Simulation summary

SrC2 (I4/mmm), on the lattice of BaC2 / GGA-PBE / elastic stiffness coefficient c<sub>11</sub>: 47.22 GPa / elastic stiffness coefficient c<sub>12</sub>: -4.69 GPa / elastic stiffness coefficient c<sub>13</sub>: 9.21 GPa / elastic stiffness coefficient c<sub>33</sub>: 54.21 GPa / elastic stiffness coefficient c<sub>44</sub>: -5.27 GPa
Ruddlesden-Popper Sr<sub>2</sub>ZrO<sub>4</sub>, (001) plane strained biaxially by +2.4%, remaining dimensions unchanged / HSE06@PBE / calculated minimum vertical band gap: 5.197 eV
ZrTiN2 (C2/m) / r²SCAN / calculated electronic band gap: 0.0 eV
C54 TiSi2 (Fddd), -0.75% uniaxial strain along [100] / GGA-PBE / density of electronic states g(E) within roughly 0.2 eV on either side of the Fermi level: 0.379 states/eV per atom / E<sub>strained</sub> − E<sub>unstrained</sub>: 0.794 meV per atom / uniaxial tensile stress (negative in compression): -2.177 GPa
Ta<sub>2</sub>Zr<sub>3</sub>CN<sub>4</sub> (Amm2) / GGA-PBEsol / E<sub>f</sub>: -1.2 eV atom⁻¹
D03 Fe<sub>3</sub>Ga (Fm-3m) / GGA-PBE / density of electronic states g(E) within roughly 0.2 eV on either side of the Fermi level: 0.937 states/eV per atom / mean carrier speed at the Fermi energy: 2.568 10⁵ m/s / spin polarization near the Fermi level: -44.59 % / max. atomic spin moment m<sub>s</sub>: 2.423 μ_B; vs experiment: ordered moment = 2.5 μB (for Fe)
Fe4N (Pm-3m), -0.5% uniaxial strain along [001] / LDA (VWN) / net spin moment: 1.4 μB per atom; vs experiment: unstrained Fe4N (γ′, antiperovskite, Pm-3m): saturation moment per atom = 1.77 μB (0 K)
SiSnO<sub>4</sub> (Pmn2<sub>1</sub>) / GGA-PBE / E<sub>f</sub>: -2.0 eV atom⁻¹
YSc<sub>2</sub>AlN<sub>4</sub> (R3m) / GGA-PBE (remark: doubtful: the gap is so narrow that the bands may be inverted) / CBM effective mass: 0.27 m_0
Pb<sub>4</sub>SSe<sub>3</sub> (P4/mmm), [001] axis strained uniaxially by -1.5% / GFN1-xTB (tight binding) (remark: without LO-TO splitting) / ω<sub>max</sub>(Γ): 250 cm⁻¹
Sc<sub>4</sub>GaN<sub>5</sub> (C2/m) / GGA-PBEsol / cell volume per atom: 11 Å3/atom
Ag<sub>3</sub>Na<sub>5</sub>O<sub>4</sub> (I4/mmm) / MACE-MPA-0 (machine-learned potential) (remark: without LO-TO splitting) / ω<sub>max</sub>(Γ): 521 cm⁻¹
SiO<sub>2</sub> (silicon(IV) oxide) (C222<sub>1</sub>), [001] axis strained uniaxially by +2% / LAK / cell volume per atom: 15 Å3/atom; vs experiment: unstrained SiO2 (C2221): volume = 15.08 Å³/atom (diffraction)
CuSnO<sub>2</sub> (P4mm) / DFT-LDA / cell volume per atom: 15 Å3/atom
PtCu (Pm-3m), P = 12 GPa / GGA-PBE / density of electronic states g(E) within roughly 0.2 eV on either side of the Fermi level: 1.030 states/eV per atom / mean carrier speed at the Fermi energy: 3.192 10⁵ m/s
FeOsBi<sub>2</sub>I<sub>2</sub> (P2/m), biaxially strained by +1.5% in the (100) plane / GGA-PBEsol / cell volume per atom: 24 Å3/atom